crystal  symmetry  case  experimental value  theory  result
In3La2Se6Y  No. 12  -  -  DFT (r2SCAN)  hole mass (harmonic mean over directions) 0.280 m_e; shear modulus (Hill average) 20.01 GPa; Young's modulus (Hill average) 51.05 GPa; Poisson's ratio (Hill average) 0.276; longitudinal speed of sound in a polycrystal 3.484 km/s
CSi6Sn3  No. 44  under biaxial strain of -0.5% in the (001) plane  -  DFT (r2SCAN)  energy relative to the unstrained cell 0.481 meV/atom; mean in-plane stress, positive in tension -0.735 GPa
BeMg5S3Se3  No. 156  -  -  PBE0  theoretical band gap 4.53 eV
hexagonal B2Mg  -  -  shear modulus 115.6 GPa (polycrystal, 295 K, resonant ultrasound spectroscopy), Young's modulus 273.5 GPa (ceramic, resonant ultrasound spectroscopy)  MACE-MPA-0 (machine-learned potential)  shear modulus (Hill average) 113.1 GPa; Young's modulus (Hill average) 274.7 GPa; elastic constant C11 396.0 GPa; elastic constant C12 90.71 GPa; elastic constant C13 39.49 GPa; elastic constant C33 326.9 GPa